{"formula": "orthorhombic NbMoCo3Al3", "sg": "No. 25", "xc": "HSE06", "calculated band gap [eV]": 0.00}
{"formula": "ZnS", "sg": "P3m1", "case": "at 2 GPa", "xc": "MACE-MPA-0 (machine-learned potential)", "volume [Å3/atom]": 19.7, "observed": "ZnS (16-layer polytype, P63mc) at ambient pressure: volume 19.78 Å³/atom (diffraction)"}
{"formula": "monoclinic AsFCl2", "sg": "No. 8", "case": "at 1 gigapascals", "xc": "r²SCAN+D3(BJ)", "remark": "doubtful: it relaxed to a cell whose proportions differ from the given one's by over 8%", "volume [Å3/atom]": 23.5}
{"formula": "tetragonal LaCu2Ga2", "sg": "No. 129", "xc": "vdW-DF2", "D(E) averaged from about 0.2 eV below to about 0.2 eV above EF [states/eV per atom]": 0.694}
{"formula": "rhombohedral FeCuSb2O6", "sg": "No. 146", "xc": "PET-OMat-S (machine-learned potential)", "bulk modulus K [GPa]": 59}
{"formula": "trigonal Ni3AgCu2", "sg": "No. 156", "xc": "PBEsol", "volume [Å3/atom]": 11.8}
{"formula": "orthorhombic Mg3RuPd2InPb2", "sg": "No. 38", "xc": "BEEF-vdW", "calculated band gap [eV]": 0.00}
{"formula": "rhombohedral Cd3HgS4", "sg": "No. 160", "case": "+2% equibiaxial strain in (11-20)", "xc": "r2SCAN", "median optical transition energy [eV]": 5.362, "E_strain [meV/atom]": 5.192, "direction-averaged in-plane stress σip (positive for tension) [GPa]": 1.754}
{"formula": "cubic Mo3Fe", "sg": "No. 223", "case": "fixed V3Fe cell", "xc": "PET-OMat-S (machine-learned potential)", "polycrystalline longitudinal sound velocity [km s⁻¹]": 7.886, "speed of sound (shear waves, polycrystal) [km s⁻¹]": 3.770, "θD from elastic constants [K]": 543.4}
{"formula": "rhombohedral MgZnAl4Se8", "sg": "No. 160", "xc": "SOGGA", "calculated Eg^dir [eV]": 0.743}
{"formula": "tetragonal Co2Sn3", "sg": "No. 116", "case": "+1% equibiaxial strain in (001)", "xc": "MACE-MPA-0 (machine-learned potential)", "E_strain [meV/atom]": 1.959, "direction-averaged in-plane stress σip (positive for tension) [GPa]": 1.718}
{"formula": "hexagonal CsRbLa2O4", "sg": "No. 187", "case": "under uniaxial strain of -1% in the [1-100] direction", "xc": "PBEsol", "volume [Å3/atom]": 19.8}
{"formula": "tetragonal SrPtGa2Ge", "sg": "No. 107", "case": "at 10 gigapascals", "xc": "MS2", "D(E) averaged from about 0.2 eV below to about 0.2 eV above EF [states/eV per atom]": 0.349}
{"formula": "orthorhombic Y3GaO6", "sg": "No. 36", "case": "+1% equibiaxial strain in (001)", "xc": "PET-MAD-S 1.6 (machine-learned potential)", "volume [Å3/atom]": 13.5}
{"formula": "NbMoAgAl5", "sg": "Pmm2", "xc": "PBEsol", "min. optical phonon freq. at Γ (imag. as negative) [cm^-1]": 110.5}
{"formula": "rhombohedral CuAgIrBr6", "sg": "No. 146", "xc": "HSE06+D3(BJ)", "calculated band gap [eV]": 0.00}
{"formula": "tetragonal Ba3ZnAs2O", "sg": "No. 123", "xc": "PBEsol", "strong optical absorption onset E_onset at 10 μm⁻¹ [eV]": 1.656, "reflectance (589 nm) [%]": 26.76, "RI at 589 nm": 2.978, "Im(ñ) at 589 nm": 0.663, "RI at 193 nm": 1.261, "Im(ñ) at 193 nm": 1.607}
{"formula": "triclinic C9H5N", "sg": "No. 2", "case": "at 0.5 gigapascals", "xc": "r²SCAN+D3(BJ)", "remark": "without LO-TO splitting", "ω_max(Γ) [cm^-1]": 3216}
{"formula": "cubic Sc2PdAg", "sg": "No. 225", "xc": "PET-OMat-S (machine-learned potential)", "E_form [eV/atom]": -0.58}
{"formula": "Cu4Ge2TeSSe4", "sg": "Cm", "case": "-2% biaxial strain in the (010) plane", "xc": "HSE06", "calculated Eg^dir [eV]": 0.982, "E_strain [meV/atom]": 6.423, "direction-averaged in-plane stress σip (positive for tension) [GPa]": -2.274}
{"formula": "trigonal CoAu3Ta4", "sg": "No. 164", "xc": "HSE12s+SOC", "calculated band gap [eV]": 0.00}
{"formula": "tetragonal PtNi8", "sg": "No. 139", "case": "ferromagnetically ordered", "xc": "N12", "D(E) averaged from about 0.4 eV below to about 0.4 eV above EF [states/eV per atom]": 1.559, "spin polarisation of the electronic states near the Fermi level [%]": -56.15, "largest local spin magnetic moment μ_spin [μB]": 0.603}
{"formula": "cubic TaMnCoAl", "sg": "No. 216", "case": "+1.6% equibiaxial strain in (110)", "xc": "HSE06", "volume [Å3/atom]": 13.0}
{"formula": "tetragonal Pd5CuSn4", "sg": "No. 123", "xc": "PBEsol", "volume [Å3/atom]": 17.0}